First-principles data

Crystal & Space group & System & Functional & Remark & Result & measured \\
\hline
Ir$_6$MnTi$_5$ & P2/m, monoclinic & point defect Ta$_{Ti}$ (next to 8 Ir and 4 Ti), 1 in 10 & DFT (r2SCAN) & not the ground state & density of states within about 0.4 eV of the Fermi energy 0.625 states/eV per atom; spin polarisation near the Fermi level -6.90 %; total magnetization of the cell 8.69 μB; highest spin magnetic moment among all atomic sites 3.978 μB & - \\
GaMg$_2$ & P31m, trigonal & point defect Mg$_{Ga}^{0}$ (site 2 of 2), 54-atom cell & rVV10 & doubtful: the cells may differ in a second way, such as a distortion that only some of them made, so their differences needn't come from the stated change & density of states within about 0.4 eV of the Fermi energy 0.354 states/eV per atom & - \\
Ga$_2$PtMgSr & C2, monoclinic & point defect Ba$_{Sr}$, 1 in 5 & BLYP & - & density of states within about 0.4 eV of the Fermi energy 0.491 states/eV per atom & - \\
Ta3WC3 & R3m & neutral W interstitial, 28-atom cell, from the pure elements & DFT-LDA & doubtful: it includes the strain energy of another functional's geometry & E$_f$ 7.9 eV & - \\
AuYSi & Pnma, orthorhombic & point defect O$_{i}^{0}$, 24-atom cell, from the pure elements & BEEF-vdW & doubtful: it includes the strain energy of another functional's geometry & E$_f$ -3.3 eV & - \\
Fe$_{12}$Zr & Immm, orthorhombic & - & DFT (r2SCAN) & - & density of states within about 0.4 eV of the Fermi energy 0.579 states/eV per atom; spin polarisation near the Fermi level -40.91 %; highest spin magnetic moment among all atomic sites 2.883 μB & - \\
Pd4Ge & Cmmm & (100) surface, 8.0 Å film & mBEEF & doubtful: it includes the strain energy of another functional's geometry & surface energy 1.2 J/m^2 & - \\
Sn$_4$Pb$_2$S$_3$Se$_3$(10-10) surface & P-3m1, trigonal & 7.2 Å film & hybrid DFT (HSE06) & - & electron affinity 4.2 eV & - \\
Al$_3$CuY$_2$ & Cm, monoclinic & - & MACE-MPA-0 (machine-learned potential) & without LO-TO splitting & highest phonon wavenumber at q = 0 (without LO–TO splitting) 320 cm-1 & - \\
CoZr$_2$Ge$_2$(010) surface & C2/m, monoclinic & 5.9 Å film & DFT (PBEsol) & - & calculated band gap 0.0 eV & - \\
ZnRh$_2$B(110) surface & Cmcm, orthorhombic & 5.6 Å film & HISS & - & density of states within about 0.2 eV of the Fermi energy 0.289 states/eV per atom & - \\
In$_3$ZrHf$_3$(0001) surface & P6$_3$/m, hexagonal & 12.5 Å film & DFT (r2SCAN) & - & surface energy 1.3 J/m^2 & - \\
Y$_8$AsP$_3$Te$_4$ & R-3m, rhombohedral & point defect Lu$_{Y}$ (next to 1 As, 2 P and 3 Te), 1 in 16 & DFT (r2SCAN) & - & density of states within about 0.4 eV of the Fermi energy 0.346 states/eV per atom & - \\
Pt(311) surface & - & 5.9 Å film & r2SCAN+SOC & - & calculated band gap 0.0 eV & bulk Pt (Fm-3m): band gap 0 eV (a metal, no gap) \\
NiCuCo$_3$ & Cm, monoclinic & - & DFT (r2SCAN) & - & magnetic moment per atom 1.2 μ_B/atom & - \\
InCuMg$_2$Ba & Fmm2, orthorhombic & - & PET-OMAD-S (machine-learned potential) & - & volume 26 Å3/atom & - \\
Zn$_3$SeTe$_2$(10-10) surface & P6$_3$mc, hexagonal & 7.2 Å film & HSE12 & - & VBM depth below vacuum 5.9 eV & - \\
AlCo$_2$Zr$_2$(010) surface & Immm, orthorhombic & 10.4 Å film & hybrid DFT (HSE06) & - & calculated band gap 0.0 eV & - \\
hcp Ag & - & point defect Mo$_{Ag}$, 1 in 36 & DFT-LDA & doubtful: it includes the strain energy of another functional's geometry & substitution energy E$_{sub}$ 2.9 eV & - \\
9R-RuBaO$_3$ & R-3m, rhombohedral & point defect La$_{Ba}$ (site 2 of 2), 1 in 6 & SOGGA & - & density of states within about 0.4 eV of the Fermi energy 0.590 states/eV per atom & - \\
Sc$_7$CBr$_{12}$ & R3, rhombohedral & point defect Se$_{Br}$ (site 3 of 4), 1 in 24 & hybrid DFT (HSE06) & doubtful: the cells may be in different spin or electronic states, so their differences needn't come from the stated change & substitution energy E$_{sub}$ 0.3 eV & - \\
ScNaS$_2$ & R-3m, rhombohedral & - & r2SCAN+rVV10 & - & E$_f$ -2.1 eV/atom & - \\
ordered Hg$_{0.375}$Zn$_{0.625}$S & Pm, monoclinic & point defect V$_{Hg}^{0}$ (site 3 of 3), 32-atom cell & DSH & doubtful: the moment doesn't fit the electron count, so bands are partly filled on this k-mesh & calculated largest spacing between adjacent energy levels near the Fermi level 1.437 eV; calculated energy gap between occupied and unoccupied states 0.000 eV; total magnetization of the cell 1.25 μB; highest spin magnetic moment among all atomic sites 0.272 μB & - \\
Sc$_5$Sb$_4$Bi & Immm, orthorhombic & point defect Sc$_{i}^{0}$, 30-atom cell & DFT (r2SCAN) & - & density of states within about 0.4 eV of the Fermi energy 0.387 states/eV per atom & - \\